compound & symmetry & case & measured & functional & elastic Debye temperature θ_D [K] \\
\hline
PtCu₂Al & P3̄m1 & - & - & r2SCAN meta-GGA & 352.8 \\
NiRuAl₂ & P4/mmm & - & - & GGA-PBE & 539.3 \\
Ru₂RhNi & P3m1 & - & - & GGA-PBEsol & 480.3 \\
InB₂P₂As & P3m1 & - & - & GGA-PBEsol & 392.9 \\
GaScAl₂N₄ & R3̄m & - & - & GGA-PBEsol & 908.2 \\
mixed-valence perovskite CsAuI₃ & - & - & - & GGA-PBEsol & 98.15 \\
InGaAlSb₃ & Imm2 & - & - & PET-OMAD-S (machine-learned potential) & 226.1 \\
TiRu₂Ta & P4/mmm & - & - & GGA-PBEsol & 352.7 \\
TiMoN & P3m1 & - & - & r2SCAN meta-GGA & 615.3 \\
zinc oxide & - & at 6 GPa & ZnO (P63mc) at ambient pressure: Debye temperature 414 K (calorimetric, T→0 limit from published cryogenic heat capacities) & GGA-PBEsol & 360.1 \\
WGeC₂ & P4̄m2 & - & - & GGA-PBEsol & 408.2 \\
Na₄HI₃ & Pm3̄m & - & - & GGA-PBE & 176.5 \\
TiNbCN & P4/mmm & - & - & GGA-PBEsol & 846.1 \\
LiLa & P4/mmm & - & - & GGA-PBE & 174.3 \\
Pb₄TeSe₃ & Pm3̄m & - & - & GFN1-xTB (tight binding) & 256.6 \\
LuLi & Pm3̄m & - & - & r2SCAN meta-GGA & 214.5 \\